HfGeO4 [Cmmm], +2% biaxial strain in the (001) plane
functional: DD-r2SCANH
calculated E_g (direct): 4.097 eV

Sr2CoCu [R3m]
functional: r2SCAN
remark: doubtful: the cell isn't fully relaxed
lowest Γ-point phonon frequency excluding acoustic modes (imaginary reported as negative): -173.0 cm-1

Cd4Hg2S4TeSe [P1], +4.5% biaxial strain in the (001) plane
functional: PBEsol
strain energy: 27.45 meV/atom
average of the two in-plane principal stresses (tension taken as positive): 3.575 GPa

TlGeI3 [R-3]
functional: r2SCAN
lowest Γ-point phonon frequency excluding acoustic modes (imaginary reported as negative): 14.12 cm-1

ordered Ba0.75Sr0.25IBr [Pm]
functional: PBEsol
enthalpy of formation: -2.22 eV atom⁻¹

face-centered cubic Au
functional: N12
D(E) averaged from about 0.2 eV below to about 0.2 eV above E_F: 0.279 states/eV per atom
average band velocity magnitude at E_F: 13.73 10⁵ m/s
Drude plasma energy ħω_p averaged over directions: 8.958 eV
ρ_0λ averaged over transport directions: 8.530 10⁻¹⁶ Ω m²
measured: plasma energy 8.45 eV (Drude fit to optical data)

VPtGa [F-43m]
functional: LDA
volume per atom: 16.0 A^3/atom

CoNi2Ag [R-3m]
functional: HSE06
remark: doubtful: the cell isn't fully relaxed
enthalpy of formation: 0.10 eV atom⁻¹

zincblende MgS
functional: SOGGA11
mean electronic dielectric constant ε_∞: 4.105
static refractive index n(0) averaged over directions: 2.026
refractive index difference n_e − n_o: 0.000
measured: MgS (Fm-3m): refractive index 2.271 (at 589 nm, 298 K); MgS (rock salt, Fm-3m): electronic permittivity 5.1

Rb2SiH6 [Fm-3m]
functional: LDA
elastic constant C44: 13.48 GPa
Poisson's ratio (Hill): 0.282
polycrystalline longitudinal sound velocity: 3.797 km/s
transverse acoustic velocity v_T in polycrystalline form: 2.092 km/s
Debye temperature Θ_D from the average sound velocity: 293.0 K

YCo2Ag [P4/mmm], on the lattice of ScCo2Ag
functional: PBEsol
net magnetization: 0.40 μ_B/atom

ZrAuGe2 [P4/mmm]
functional: LDA
enthalpy of formation: -0.48 eV atom⁻¹

Ta2Ru2RhCo3 [C2/m]
functional: HISS+SOC
D(E) averaged from about 0.2 eV below to about 0.2 eV above E_F: 0.447 states/eV per atom

ordered Hg0.2Zn0.8Te [R3m], +3% uniaxial strain along [1-100], other dimensions held
functional: r2SCAN+D4
strain energy: 6.515 meV/atom
uniaxial stress (tension positive): 2.313 GPa

ordered AlP0.5As0.5 [P3m1], +3% uniaxial strain along [0001], other dimensions held
functional: DD-r2SCANH
calculated bandgap energy: 2.48 eV

CdSnAsSb [R3m]
functional: LDA
D(E) averaged from about 0.2 eV below to about 0.2 eV above E_F: 0.067 states/eV per atom